When Cu2Co in I4/mmm, tetragonal is calculated with r²SCAN, the net magnetization is 0.6 μ_B/atom. We ran GGA-PBEsol on Cd2NiO3 in P-3m1 (spins up-up-down-down) and found that its net magnetization is 0.0 μ_B/atom. When HgFeC4N4S4 in I-4 is calculated with LAK, the net magnetization is 0.3 μ_B/atom. We ran GGA-PBEsol on Y2CoWO6 in R-3 (spins alternating (0001) planes) and found that its net magnetization is 0.1 μ_B/atom. We ran PBEsol+U on MnNiCa3O6 in R-3c, rhombohedral (-3.6% biaxial strain parallel to (11-20)) (remark: not the ground state) and found that its net magnetization is 0.5 μ_B/atom. We ran r²SCAN on Ti2FeSi2 in P4/mbm, tetragonal and found that its net magnetization is 0.4 μ_B/atom. When MoRb2OCl5 in I4mm, tetragonal (-1% biaxial strain parallel to (110)) is calculated with r²SCAN, the net magnetization is 0.1 μ_B/atom. When Fe7Rh in Fm-3m, cubic (same cell size and shape as RhNi7) is calculated with r²SCAN, the net magnetization is 2.5 μ_B/atom. We ran LDA+SOC on AuFeY2 in P4/mmm, tetragonal (+1.5% biaxial strain parallel to (001)) (remark: doubtful) and found that its net magnetization is 0.0 μ_B/atom. When Ni7Ti in P-6m2, hexagonal (same cell size and shape as VNi7) is calculated with HSE, the net magnetization is 0.4 μ_B/atom. When K3CrO4 in I-42m is calculated with MGGAC, the net magnetization is 0.1 μ_B/atom. When SrRuO3 in I4/mcm (at 3 GPa) is calculated with HSE, the net magnetization is 0.4 μ_B/atom. Experimentally, SrRuO3 (orthorhombic perovskite, Pnma) at ambient pressure has a saturation moment per atom of 0.28 μB. When Ti3Zr3CN2 in P31m, trigonal is calculated with r²SCAN, the net magnetization is 0.2 μ_B/atom. When Ge8H24N6NiO4 in P-1, triclinic is calculated with mBEEF, the net magnetization is 0.0 μ_B/atom. When NdGeSi in Cmcm, orthorhombic is calculated with v2-sregTM, the net magnetization is 1.1 μ_B/atom. When Heusler GaCo2Hf is calculated with SCAN+rVV10, the net magnetization is 0.3 μ_B/atom. Experimentally, GaCo2Hf (Fm-3m) has a saturation moment per atom of 0.15 μB. We ran PBEsol+SOC on NiPt in Pmmn, orthorhombic and found that its net magnetization is 0.5 μ_B/atom. As measured, Ni0.5Pt0.5 (alloy, Fm-3m) has a saturation moment per atom of 0.22 μB (average moment per atom). When NbCo2Pb in Fm-3m (on the lattice of NbCo2Sn) is calculated with r²SCAN, the net magnetization is 0.7 μ_B/atom. When Co4FeV3 in I4/mmm, tetragonal (at 2.5 gigapascals) is calculated with r²SCAN (remark: doubtful), the net magnetization is 0.0 μ_B/atom. When Ga3AgFe2 in P4/mmm, tetragonal (spins antiparallel between neighbouring (110) planes) is calculated with HSE, the net magnetization is 0.0 μ_B/atom. We ran OFR2 on VMgO3 in Cmcm, orthorhombic (-3% biaxial strain parallel to (010)) and found that its net magnetization is 0.2 μ_B/atom. When Zn3Ni7 in C2/m, monoclinic (magnetic ordering: ferromagnetic) is calculated with r²SCAN, the net magnetization is 0.2 μ_B/atom. We ran HSE on B2 TiAu in Pm-3m (at 5 GPa) and found that its net magnetization is 0.7 μ_B/atom. When IrLaSbO6 in P312, trigonal (same cell size and shape as LaTaSbO6) is calculated with r²SCAN, the net magnetization is 0.1 μ_B/atom.